Simulation summary

ordered Mg0.4Zn0.6O (R3m, no. 160), at a pressure of 8 GPa / vdW-DF2 / volume: 12.1 Å³/atom
ordered Sc0.5In0.5N (P4/mmm, no. 123) / DFT (LDA) / volume: 11.5 Å³/atom
rock-salt hafnium(III) nitride (Fm-3m, no. 225) / DFT (LDA) / elastic constant C44: 130.4 GPa / Poisson's ratio (Hill average): 0.256 / longitudinal speed of sound in a polycrystal: 6.194 km/s / transverse speed of sound in a polycrystal: 3.548 km/s / elastic Debye temperature: 525.7 K [experimental value: C44 150 GPa (295 K, neutron scattering), Poisson's ratio 0.25 (cubic), Debye temperature 291 K (NaCl type, 298 K, diffraction, X-ray Debye-Waller factors)]
LaCo2B2 (I4/mmm, no. 139) / DFT (PBE) / volume: 13.3 Å³/atom
NbMo3N4 (P-6m2) / DFT (PBEsol) / volume: 10.0 Å³/atom
Au2Zr2MnF14 (C2/m, no. 12) / PBE+U / formation energy: -3.00 eV/atom
ZnTe (F-43m) / DFT (PBE) / Poisson's ratio (Hill average): 0.285 / longitudinal speed of sound in a polycrystal: 3.706 km/s / transverse speed of sound in a polycrystal: 2.032 km/s / elastic Debye temperature: 218.4 K [experimental value: Poisson's ratio 0.31, longitudinal speed of sound 3.8 km/s (298 K), Debye temperature 223 K]
ordered Ga0.2Al0.8P (Cm, no. 8), +1% (001) biaxial strain / PET-OMAD-S+D3(BJ) (machine-learned potential) / volume: 20.1 Å³/atom
cubic perovskite caesium lead bromide, -1% strain applied along the [110] axis / DFT (PBEsol) / computed smallest direct gap: 1.412 eV
Y4MnCuTi2O12 (P-1), -4.5% biaxial strain in the (001) plane / MACE-MPA-0 (machine-learned potential) / volume: 11.5 Å³/atom
ordered GeS0.5Se0.5 (R-3m, no. 166) / DFT (PBE) / formation energy: -0.21 eV/atom
ZrSn3S8, two-dimensional (2D) nanosheet / DFT (PBEsol) / computed smallest direct gap: 1.146 eV